[DFT-PBEsol] N3NaSi2 (Cmc2_1): volume = 11 Å³ per atom [lab value: volume 10.59 Å³/atom (293 K, diffraction)]
[DFT-PBE] C7Sn (P-43m): volume = 8 Å³ per atom
[DFT-PBEsol] GaAlNAs (P3m1), -1.6% biaxial strain in the (0001) plane: volume = 16 Å³ per atom
[r2SCAN+rVV10] titanium orthosilicate (F-43m): volume = 20 Å³ per atom
[DFT-PBE] Ge2NiPt2 (Amm2), pressurized to 5 GPa: volume = 15 Å³ per atom
[SevenNet-0 (machine-learned potential)] LuSn6Y (P4/mmm): volume = 26 Å³ per atom
[EAM (force field)] Al7Co4Cu3 (P3m1), [11-20] axis strained uniaxially by +1.6% (remark: doubtful: it relaxed to a cell whose proportions differ from the given one's by over 8%): volume = 14 Å³ per atom
[DFT-r2SCAN] O6PbSnSr2 (P4/mmm): volume = 14 Å³ per atom
[LAK] rock-salt strontium monosulfide (Fm-3m): volume = 28 Å³ per atom [lab value: volume 27.26 Å³/atom (diffraction)]
[PET-OMAD-S+D3(BJ) (machine-learned potential)] gallium(III) phosphate (I-4): volume = 14 Å³ per atom [lab value: GaPO4 (P3121): volume 12.60 Å³/atom (173 K, diffraction)]
[MACE-MPA-0 (machine-learned potential)] Au2NiSn (F-43m): volume = 17 Å³ per atom
[GFN1-xTB (tight binding)] As4Ga5Sb (R3m): volume = 25 Å³ per atom
[DFT-PBEsol] Ba2O6PbZr (Fm-3m): volume = 15 Å³ per atom
[rev-vdW-DF2] PtSeTe (P3m1), (10-10) biaxial strain, ε = -3.6%: volume = 22 Å³ per atom
[DFT-PBE] HfIrO8Ru2 (C2/m), [100] axis strained uniaxially by -1.2%: volume = 11 Å³ per atom
[DFT (LDA)] In4S3Te3 (C2/m): volume = 26 Å³ per atom
[DFT-PBEsol] FeMnNi6 (P4/mmm), (001) biaxial strain, ε = -1.2%: volume = 11 Å³ per atom
[DFT-PBEsol] TaSiC2 (P63mc): volume = 12 Å³ per atom
[DFT (LDA)] Ag2Ni (Immm): volume = 14 Å³ per atom
[DFT-PBE] GeSi2 (Cm): volume = 23 Å³ per atom
[DFT-r2SCAN] C2WZr (Pmm2), [001] axis strained uniaxially by -2%: volume = 12 Å³ per atom
[PBE+D3(BJ)] cadmium metastannate (R32): volume = 13 Å³ per atom
[DFT-PBE] CoNi3Si8 (C2/m), [010] axis strained uniaxially by +1%: volume = 13 Å³ per atom
[DFT-PBE] YScSi2O7 (C2): volume = 12 Å³ per atom